Simulation summary

CHGNet 0.3.0 (machine-learned potential) gives PbSnTe₂ (R3̄m) an atomic volume of 34.1 Å3/atom. DFT (PBE) gives Zn6S3Se2Te (P4/mmm) an atomic volume of 19.0 Å3/atom. DFT-LDA gives Hf₂ZrTiO₈ (Pmm2) a theoretical bandgap energy of 2.24 eV. GLLB-SC predicts that InS (Pnnm) ((100)-plane biaxial strain: +3.6%) has a theoretical minimum direct energy gap of 2.226 eV. Experiment gives unstrained InS (orthorhombic, Pnnm) a smallest direct gap of 2.58 eV (single crystal, 10 K, optical absorption). DFT (PBEsol) gives Pb₂NiSe₂Te (P3m1) a ΔE_f of -0.28 eV/atom. DFT (PBEsol) predicts that Y₄Sc₂InGaN₈ (Cm) ((001)-plane biaxial strain: -2.4%) has an atomic volume of 12.4 Å3/atom. DFT (PBE) predicts that Co₂FeCd (Fm3̄m) has an elastic stiffness c12 of 137.5 GPa, an elastic stiffness c44 of 79.60 GPa, a highest spin moment of any atom of 2.761 Bohr magnetons and an isotropic Poisson ratio (VRH) of 0.368. DFT (r2SCAN) predicts that Ge₃SiO₈ (Pmmm) has a volumetric mass density of 5.780 g cm⁻³ and a mean nearest-neighbor separation of 1.844 Å. rev-vdW-DF2 gives PdReSe₂Te₂ (Pm) an atomic volume of 22.7 Å3/atom. DFT (PBE) gives Ni₂TlSe₂ (I4/mmm) an atomic volume of 20.6 Å3/atom. In the lab, Ni2TlSe2 (I4/mmm) shows a volume of 20.04 Å³/atom (diffraction). DFT-LDA gives MnFe5 (P-3m1) (+1.5% biaxial strain in the (0001) plane, other dimensions held) a N(E) within ~0.2 eV of E_F of 1.250 states/eV per atom, a spin polarization near E_F of 48.42 % and a highest spin moment of any atom of 2.083 Bohr magnetons. MACE-MPA-0 (machine-learned potential) gives spinel Co₃O₄ an atomic volume of 10.2 Å3/atom. In the lab, Co3O4 (Fd-3m) shows a volume of 9.43 Å³/atom (296 K, diffraction). DFT (PBE) gives gamma-TiAl (P4/mmm) (under 1.5 GPa pressure) a change in cell volume of -1.275 %. PBE+D3 predicts that SnGeSi₂O₈ (P3) (+2.4% biaxial (0001) strain at constant perpendicular cell length) has a m_h* (harmonic average over directions) of 2.389 mₑ, a strain-induced change in total energy of 4.451 meV atom⁻¹ and an average of the two in-plane principal stresses (tension taken as positive) of 1.581 GPa. DFT (PBEsol) gives Na₂LiSbO₄ (P6̄m2) ((0001)-plane biaxial strain: -1%) a minimum optical phonon frequency ω_min at the Γ point (imaginary modes negative) of 105.4 cm^-1. PBE+D3(BJ) predicts that Ga3Al3As5Sb (Cm) (-1% biaxial strain in the (001) plane) has a m_h* (harmonic average over directions) of 0.155 mₑ, a strain-induced change in total energy of 2.323 meV atom⁻¹ and an average of the two in-plane principal stresses (tension taken as positive) of -1.573 GPa.